We ran DFT-PBEsol on Fe(Mo) in a sheet of ZnMoF6 (sublattice concentration 1/4) and found that its net spin moment of the cell is 10 μB and its largest spin moment on one atom is 4.044 μB.

We ran DFT-HSE06 on N(i) (q = 0) in TiNb3C3 (R3m) (supercell of 28 atoms) and found that its density of states within about 0.4 eV of the Fermi level is 0.243 states/eV per atom.

When the (100) zircon-type EuCrO4 surface (t_film = 7.3 Å) is calculated with SOGGA, the largest spin moment on one atom is 6.348 μB.

When the (100) MgAgCu2 surface (I4/mmm) (t_film = 3.8 Å) is calculated with DFT-r2SCAN, the density of states within about 0.2 eV of the Fermi level is 0.414 states/eV per atom.

We ran DFT (LDA) on Cu(Mg) in MgB4 (Pnma) (sublattice concentration 1/8) and found that its calculated widest gap near the Fermi level is 0.224 eV and its calculated gap between filled and empty levels is 0.000 eV.

We ran DFT-HSE06 on RbLi2InCl6 (R-3) and found that its formation energy is -1.73 eV per atom.

When Ga(C) (site 1 of 2) in Y2C3N6 (C2/m) (sublattice concentration 1/9) is calculated with DFT (LDA), the net spin moment of the cell is 0.999 μB and the largest spin moment on one atom is 0.291 μB.

When Pb(Ge) (q = 0) (site 2 of 3) in γ-PbGe4O9 (28 atoms per supercell, pure elements as reference) is calculated with DFT (LDA) (remark: doubtful: it includes the strain energy of another functional's geometry), the formation energy is 3.01 eV.

We ran DFT-HSE06 on V(Te) (q = 0) (site 3 of 7) in MgZn6Te7 (R3m) (supercell of 42 atoms) and found that its calculated widest gap near the Fermi level is 1.723 eV and its calculated gap between filled and empty levels is 1.723 eV.

When Te(Cd) (q = 0) (site 5 of 7) in Cd7STe6 (R3m) (supercell of 42 atoms) is calculated with DFT-r2SCAN, the calculated widest gap near the Fermi level is 0.881 eV and the calculated gap between filled and empty levels is 0.881 eV.

When the (100) SrPdAuSn2 surface (P4/nmm) (t_film = 4.7 Å) is calculated with DFT (LDA), the work function is 3.50 eV.

We ran DFT-HSE06 on SnGe3STe2Se (P1) (remark: doubtful: it includes the strain energy of another functional's geometry) and found that its energy of mixing from SnGe3STe3 and SnGe3SSe3 in the Pm structure is -0.363 meV/atom.

When the (110) B1 PbTe surface (t_film = 9.1 Å) is calculated with r2SCAN+rVV10, the ionization potential is 4.95 eV. Experiment gives PbTe (Fm-3m) an ionisation energy of 5 eV (sum of gap and electron affinity).

We ran PET-OMat-S (machine-learned potential) on AuSnInSe3 (Cmcm) and found that its bulk modulus is 35 GPa.

When V(S) (q = 0) (site 2 of 5) in Ga8Se3S5 (P3m1) (48 atoms per supercell, pure elements as reference) is calculated with r2SCAN-L (remark: doubtful: it includes the strain energy of another functional's geometry), the formation energy is 3.23 eV.

When In(Al) in A15 Mo3Al (sublattice concentration 1/8) is calculated with rVV10, the density of states within about 0.4 eV of the Fermi level is 0.460 states/eV per atom.

When Pb2Sn2SeTe3 (P1) is calculated with DFT-HSE06, the calculated widest gap near the Fermi level is 0.531 eV and the calculated gap between filled and empty levels is 0.531 eV.

When Sn2Si5C2Ge5 (P1) is calculated with DFT (LDA), the density of states within about 0.4 eV of the Fermi level is 0.119 states/eV per atom.

We ran TM on a (100) surface slab of Sr2Pd2Bi3 (~11 Å thick, indexed on the ordered crystal's axes) and found that its work function is 3.07 eV.

When the (10-11) ilmenite-type ZnSnO3 surface (R-3) (t_film = 17.5 Å) is calculated with DFT-PBEsol, the calculated band gap is 1.26 eV. As measured, bulk ZnSnO3 (R-3) has an optical gap of 3.7 eV (at an unstated temperature, by optical absorption).

We ran DFT-r2SCAN on the (010) surface of Sn3GeSi2 (Cm) (8.5 Å film, hydrogen-capped) and found that its electron affinity is 3.39 eV.

We ran DFT-r2SCAN on Hf5ZrAl2C2 (Amm2) and found that its density is 10.11 g/cm³, its mean distance to the nearest neighbour is 2.401 Å, its lattice constant a is 9.053 Å, its lattice constant b is 3.355 Å, its lattice constant c is 11.48 Å and its mean distance from Zr to its 2 nearest neighbours is 2.334 Å.

When BaAgSi (P213) is calculated with PET-MAD-S 1.6 (machine-learned potential), the formation energy is -0.38 eV per atom.

When BaVSnF6 (P1) is calculated with PBEsol+DMFT, the largest lasting moment of a d shell in the paramagnet is 2.953 μB and the largest instantaneous moment of a d shell is 2.997 μB.